Calculated properties

CaBe2P2 (C2/m, monoclinic) was studied in PBE (remark: doubtful), where its static εr equals 15.4.
Within HSEsol, the (10-10) surface plane of SnC (P63mc, hexagonal) (slab thickness 12.3 Å, H-passivated) is found to have a calculated lowest direct band-gap energy E_dir of 2.483 eV.
Within LDA, Au3Cu2BiIn2Sn (P3m1) (remark: doubtful: the cell and its end members may not have kept one structure) is found to have an Au3Bi3In2Sn–Au3Cu3In2Sn mixing energy (P3m1 endmembers as reference) of 55.32 meV per atom.
YSc3In2N6 (Pmmm, orthorhombic) was studied in MACE-MPA-0 (machine-learned potential), where its shear modulus (VRH average) equals 117.2 GPa, its VRH Young's modulus equals 288.4 GPa, its maximum zone-centre vibrational frequency of the computational cell equals 583.2 1/cm, its Sc2InN3–Y2InN3 mixing energy (Pmmm endmembers as reference) equals 35.85 meV per atom, its Hill-averaged Poisson ratio equals 0.230 and its aggregate compressional wave velocity VP equals 7.511 km/s.
The (11-20) surface plane of Mg2Cd2Se3Te (P3m1, trigonal) (slab thickness = 11.0 Å) was studied in PBE, where its mean nearest-neighbour distance equals 2.616 angstrom, its film thickness (nucleus to nucleus) equals 9.639 angstrom and its shortest interatomic distance equals 2.500 angstrom.
Within PBE, the (110) surface plane of ordered PbS0.8Te0.2 (I4/m, tetragonal) (slab thickness = 6.7 Å) is found to have an ionization energy of 4.16 eV.
Within PBEsol, a neutral As vacancy in ordered InSb0.5As0.5 (P-4m2, tetragonal) (32-atom supercell, referenced to the pure elements) (remark: doubtful) is found to have a formation energy of 2.21 eV.
The (11-20) surface plane of Al2NP (P3m1, trigonal) (slab thickness = 5.2 Å) was studied in PW91, where its ionization energy equals 5.30 eV.
A neutral P vacancy in Mg4P2Se (P4/mmm, tetragonal) (28-atom supercell, referenced to the pure elements) was studied in rSCAN (remark: doubtful: it includes the strain energy of another functional's geometry), where its formation energy equals 0.11 eV.
Within r2SCAN, the (110) surface plane of rock-salt PbS (slab thickness = 8.5 Å) is found to have a calculated electronic band gap of 1.68 eV. When bulk PbS (cubic, Fm-3m) is measured, the band gap is 0.41 eV (298 K).
Si5CGe4 (I-4m2, tetragonal) was studied in PBE, where its a-axis lattice constant equals 3.775 angstrom and its cell length c equals 26.90 angstrom.
Zn substituting for Cu in delafossite LaCuO2 (R-3m) (25% Zn) was studied in PBE, where its total spin magnetic moment of the cell equals 0.999 Bohr magnetons and its highest spin magnetic moment among all atomic sites equals 0.098 Bohr magnetons.
Within mBJ, Cd2SSe (P3m1) (under -2.4% of biaxial strain in the (0001) plane) is found to have a calculated largest gap near EF of 1.982 eV and a calculated HOMO-LUMO energy gap ΔEHL of 1.982 eV.
Na2TeO3 (P321) was studied in MACE-MPA-0+D3(BJ) (machine-learned potential), where its mean atomic volume equals 15.0 Å³/atom. Experiment gives Na2TeO3 (P21/c) a volume of 14.67 Å³/atom (diffraction).
The (111) surface of diamond-cubic Ge (Fd-3m) (16.6 Å film, hydrogen-capped) was studied in HSEsol, where its calculated lowest direct band-gap energy E_dir equals 0.769 eV.
The (110) surface of zinc-blende GaN (F-43m) (6.4 Å film) was studied in LDA (remark: doubtful: it includes the strain energy of another functional's geometry), where its surface energy γ equals 2.37 J/m².
Within HSEsol, a (11-20)-cut slab of Bi (around 12 angstroms thick, outermost bismuth swapped out for tin) (remark: doubtful: this k-mesh is coarse for a metal) is found to have a work function Φ of 4.07 eV.
MgCdZn2O4 (Pm, monoclinic) was studied in PBE, where its a-axis lattice constant equals 5.440 angstrom, its b-axis lattice constant equals 3.361 angstrom and its cell length c equals 5.868 angstrom.
Within HSEsol, a sheet of epsilon-InSe (P-6m2) (3 layers) is found to have an ionization energy of 5.96 eV.
Within PBEsol, the (100) surface plane of IrCo6 (C2/m, monoclinic) (slab thickness = 4.1 Å) is found to have a DOS near EF (about ±0.2 eV) of 1.050 states/eV per atom, a spin polarization near the Fermi level of -55.02 % and a highest spin magnetic moment among all atomic sites of 1.733 Bohr magnetons.
Within PBEsol, the (010) surface of Si3Ge2Sn (Imm2) (6.0 Å film, hydrogen-capped) is found to have an EA of 3.50 eV.
Within LDA, D022 TaAl3 is found to have a DOS near EF (about ±0.4 eV) of 0.190 states/eV per atom.
Within LAK, the neutral S self-interstitial in TiSn3S7Se (Cm, monoclinic) (24-atom supercell, referenced to the pure elements) (remark: doubtful: it includes the strain energy of another functional's geometry) is found to have a formation energy of 1.09 eV.
The (010) surface of PtNiGeSi (Pmc21) (6.0 Å film) was studied in MACE-MPA-0 (machine-learned potential), where its surface energy γ equals 1.45 J/m².